First-principles data

- TaNbN2 (P3m1), at 10 GPa: DFT-r2SCAN mean atomic volume 13 Å^3/atom
- Ag2InSbO5 (P4mm): CHGNet 0.3.0 (machine-learned potential) (remark: without LO-TO splitting) highest phonon wavenumber at q = 0 (without LO–TO splitting) 747 cm⁻¹
- rhombohedral Ge4 Si3 (R3m): DFT-PBEsol cell length a 3.932 angstrom, lattice parameter c 67.38 angstrom, mass per unit volume 4.140 g/cm³, average distance from each atom to its closest neighbor 2.395 angstrom, distance from germanium to the closest atom in its first coordination shell 2.393 angstrom, longest Ge–X distance (X = first-shell neighbor) 2.452 angstrom
- cubic Ba2 O6 Ru1 Zr1 (Fm-3m): SevenNet-0 (machine-learned potential) shear modulus (VRH average) 69.62 GPa, isotropic Young's modulus in the Voigt–Reuss–Hill (VRH) scheme 182.0 GPa, Poisson's ratio νH in the Hill approximation 0.307, longitudinal acoustic velocity (polycrystalline average) 6.190 km/s, isotropic aggregate VS 3.266 km/s, Debye temperature from elastic constants 447.6 K
- SnSi5 (P-3m1), on the lattice of GeSi5: PET-OMAD-S (machine-learned potential) (remark: without LO-TO splitting) highest phonon wavenumber at q = 0 (without LO–TO splitting) 515 cm⁻¹
- tetragonal Hf1 Mo1 S4 (P-4m2): DFT-PBE net spin moment 0.3 μB/atom
- trigonal ordered Sn0.25Si0.75C (P3m1): DFT-PBE theoretical Eg^dir 2.589 eV
- ScInAl2N4 (Pm), +0.5% biaxial strain in the (100) plane: DFT-PBEsol longest Sc–X distance (X = first-shell neighbor) 2.145 angstrom, out-of-plane strain ε⊥ for the (100) orientation -0.566 %
- Mn2IrCu (C2/m), on the lattice of Mn2IrPd: DFT-PBE net spin moment 0.0 μB/atom
- tetragonal Co6 Fe1 Pt1 (P4/mmm), +5.4% shear, axes [001] and [100]: MACE-MPA-0 (machine-learned potential) elastic strain energy 13.42 meV per atom, σ_shear 6.778 GPa
- rutile TiO2 (P42/mnm): DFT-PBE mass per unit volume 4.151 g/cm³, average distance from each atom to its closest neighbor 1.958 angstrom, cell length a 4.644 angstrom, lattice parameter c 2.964 angstrom, average Ti-site bond length (6 nearest neighbors) 1.973 angstrom; vs observed: density = 4.25 g/cm³ (rutile), a = 4.594, c = 2.958 Å (rutile, 298 K)
- tetragonal C2 Co3 Fe3 Zn2 (P4mm): DFT-r2SCAN net spin moment 1.0 μB/atom
- CuAu-ordered GaAlAs2 (P-4m2): DFT-PBE total energy with respect to the R3m-ordered phase 0.644 meV per atom
- As2Te3, sheet, +0.75% uniaxial strain along a shortest lattice vector: DFT-PBEsol cell length a 4.003 angstrom, length of lattice vector b 9.929 angstrom, average distance from each atom to its closest neighbor 2.715 angstrom, height difference Δz between the highest and lowest atoms 5.987 angstrom, distance from arsenic to the closest atom in its first coordination shell 2.636 angstrom, longest As–X distance (X = first-shell neighbor) 2.927 angstrom
- orthorhombic Sn1 Ta2 Zn1 (Pmmm): PET-OMAD-S (machine-learned potential) lowest zone-center optical phonon frequency (negative if imaginary) 13.86 cm⁻¹
- Si3C (P3m1), at 4.5 GPa: DFT-PBEsol cell length a 3.292 angstrom, lattice parameter c 17.74 angstrom, mass per unit volume 2.880 g/cm³, average distance from each atom to its closest neighbor 1.997 angstrom, distance from silicon to the closest atom in its first coordination shell 1.884 angstrom, longest Si–X distance (X = first-shell neighbor) 2.320 angstrom
- GaNi2Al (Fm-3m): DFT-PBEsol mean atomic volume 12 Å^3/atom
- willemite-II Si3N4, (001)-plane biaxial strain: -1.5%, cell clamped out of plane: DFT-r2SCAN average electronic part of the relative permittivity 4.345; vs observed: unstrained Si3N4 (amorphous): electronic permittivity = 3.8
- tetragonal Br10 K3 Mo2 O1 (I4/mmm): MACE-MPA-0 (machine-learned potential) incompressibility 12 GPa
- Pb2HfTiO6 (P4/mmm): DFT (LDA) theoretical Eg^dir 1.620 eV
- trigonal N2 Nb1 Zr1 (P-3m1): DFT-PBE mean atomic volume 11 Å^3/atom
- orthorhombic Cr1 Mg2 O9 P2 (Iba2): DFT-r2SCAN maximum local spin moment 2.120 μB
- trigonal As1 O6 Pb1 Sb1 (P312), -1% (0001) biaxial strain: WC elastic strain energy 2.507 meV per atom, mean in-plane stress σ∥ (positive = tensile) -2.860 GPa
- anatase-type ZrO2, -3% (110) biaxial strain: DFT-PBEsol mean atomic volume 14 Å^3/atom; vs observed: unstrained ZrO2 (P21/c): volume = 11.88 Å³/atom (diffraction)